Hf2Zr2N3 in C2/m, dilute Cu solute; r²SCAN; solution energy of Cu 1.93 eV; heat of solution of copper at its solubility limit 2.38 eV; relaxation volume of the Cu solute 12.5 Å^3; ΔH_sol(saturation) − ΔH_sol(elemental reference) 0.45 eV
Ag2In2Te3S in C2; r2SCAN+rVV10; net magnetization 0.00 μ_B/atom
MgMoN2 in P6_3/mmc; PBEsol; average volume per atom 9.6 Å³/atom [experiment: volume = 9.68 Å³/atom (298 K, diffraction)]
Rb16Li8Al8H47Cl in P1; r2SCANh; net magnetization 0.00 μ_B/atom
InP3O9 in Cc; HSE06; average volume per atom 13.6 Å³/atom [experiment: volume = 13.12 Å³/atom (diffraction)]
NiRh2F9 in P321; r2SCAN, for its lowest face; specific surface energy 0.49 J/m²; electron work function 7.82 eV
Y2In in P6_3/mmc, (11-20) surface plane; PBEsol; surface energy per unit area 1.04 J/m²
Ag7Sn in P-6m2; r2SCAN+rVV10; B_0 105 GPa
Mn4Fe3Al in Immm, (112) surface plane; r²SCAN; surface energy per unit area 2.17 J/m²
ReAl6 in Cmcm; r2SCAN, from the Fermi surface; average plasma frequency 3.20 eV
TiWSi in Pnma; r²SCAN; root-mean-square Fermi speed ⟨v_F²⟩^(1/2) 3.85 10⁵ m/s; ω_p,a 3.66 eV; b-axis plasma frequency 2.78 eV; ω_p,c 3.29 eV
Hg5Te4Se in R3m; r²SCAN; density 7.71 g/cm³; formation energy with respect to competing phases 10 meV per atom; crystal binding energy relative to isolated atoms 1.59 eV atom⁻¹; DOS(E_F) 0.01 per eV per atom
CdIn2GeAs4 in I-4, (102) surface; r²SCAN; surface energy per unit area 0.56 J/m²
Ba3SrN2F2 in Cm; HSE06; average volume per atom 22.0 Å³/atom
CuGePS in Pca21; r2SCAN+rVV10; formation energy per atom -0.28 eV atom⁻¹
BaZnO2 in P3_121; the RPA on the rivals' mixture (on r2SCAN's orbitals); RPA energy with respect to decomposition products -2 meV per atom
InOF in Pmn2_1; HSE06; HSE06 conduction-band complexity factor 1; smallest principal electron effective mass (HSE06) 0.28 m_0; HSE06 electron effective mass along the heaviest direction 0.33 m_0; assured electron Fermi-surface complexity factor N_v*K* at the HSE06 level 1; assured HSE06 electron DOS effective mass 0.30 m_0
Pr2Zn3Ge6 in Cmcm; r²SCAN; formation energy per atom -0.44 eV atom⁻¹
zircon-type ScPO4, start: r²SCAN; GW (G0W0 from r2SCAN); calculated E_g 8.02 eV [experiment: optical gap = 7.5 eV (powder, exciton peak in VUV luminescence excitation spectrum)]
TaRuPd2 in I4/mmm; r²SCAN; max. atomic moment 0.68 μB; magnetization 0.16 T; magnitude of the spin polarisation P at the Fermi energy 20 %; ferromagnetic stabilization energy relative to the lowest competing magnetic order 19 meV per magnetic atom
Ba3In2O5F2 in I4/mmm; r²SCAN; density 6.29 g/cm³; formation energy with respect to competing phases 10 meV per atom; crystal binding energy relative to isolated atoms 5.03 eV atom⁻¹
delafossite CuNbN2; r²SCAN; density 6.18 g/cm³; formation energy with respect to competing phases 137 meV per atom; crystal binding energy relative to isolated atoms 5.56 eV atom⁻¹
Na2W2O7 in Cmc2_1; DD-r2SCANH with spin-orbit coupling; calculated E_g 4.37 eV
V6GaSi in Pm-3; r²SCAN; B_0 193 GPa